Calculated properties

Task: estimate the GGA-PBEsol result for Ti2SiGe in No. 47.
Answer: formation energy -0.56 eV per atom

Q: What does GGA-PBE give for Nb4TiN5 in No. 139 (under biaxial strain of +0.5% in the (100) plane)?
A: The density of states within about 0.2 eV of the Fermi level is 0.464 states/eV per atom, the energy relative to the unstrained cell is 0.878 meV/atom and the mean in-plane stress, positive in tension is 2.428 GPa.

Task: estimate the WC result for D03 Fe3Al (external pressure of 5 GPa).
Answer: mean Fermi velocity 2.238 10⁵ m/s and largest spin moment on one atom 2.259 μB
When Fe3Al (Fm-3m) at ambient pressure is measured, the ordered moment is 1.46 μB (for Fe, Fe II site, average).

Q: What does r2SCAN meta-GGA give for In2GaP3 in No. 44 ([001] axis strained uniaxially by -0.8%)?
A: The lattice constant a is 4.067 Å, the lattice constant b is 12.22 Å, the lattice constant c is 5.724 Å, the density is 4.577 g/cm³, the mean distance to the nearest neighbour is 2.426 Å and the shortest distance from Ga to its first shell of neighbours is 2.359 Å.

Task: estimate the GGA-PBEsol result for Nb2AlC MAX phase in P63/mmc (+1.6% biaxial strain in the (11-20) plane).
Answer: lattice constant a 3.119 Å, lattice constant c 14.06 Å, density 6.386 g/cm³, mean distance to the nearest neighbour 2.352 Å, shortest distance from C to its first shell of neighbours 2.171 Å and longest distance from C to its first shell of neighbours 2.190 Å
As measured, unstrained Nb2AlC (P63/mmc) has a = 3.107, c = 13.888 Å (X-ray diffraction) and a density of 6.44 g/cm³ (ceramic).

Q: What does GGA-PBEsol give for a two-dimensional crystal of Ni2PClBr2 (remark: doubtful)?
A: The work function is 5.54 eV.

Q: What does GGA-PBEsol give for CaHgOS in No. 186 (under biaxial strain of -1.6% in the (0001) plane)?
A: The volume is 19.1 Å³ per atom.

Task: estimate the MACE-MPA-0 (machine-learned potential) result for LaZn3Si2 in No. 191 (initialized in the P63/mcm phase).
Answer: volume 18.2 Å³ per atom

Q: What does GGA-PBE give for BaSrNb2O6 in No. 123?
A: The lattice constant a is 4.097 Å, the lattice constant c is 8.169 Å, the density is 6.135 g/cm³, the mean distance to the nearest neighbour is 2.206 Å, the shortest distance from O to its first shell of neighbours is 2.013 Å and the longest distance from O to its first shell of neighbours is 2.071 Å.

Task: estimate the GGA-PBEsol result for a two-dimensional crystal of HfNI (+2% equibiaxial in-plane strain) (remark: without LO-TO splitting).
Answer: highest zone-center phonon frequency 660 cm⁻¹

Q: What does GGA-PBEsol give for CoNi3GeSi3 in Pm (remark: doubtful: it includes the strain energy of another functional's geometry)?
A: The formation energy is -0.50 eV per atom.

Q: What does HSE06@PBE give for alpha-quartz SiO2 in P3221 (+0.5% biaxial strain in the (0001) plane)?
A: The calculated smallest direct gap is 8.072 eV.
As measured, unstrained SiO2 (P42/mnm) has an optical gap of 8.75 eV (single crystal, 290 K, optical absorption threshold).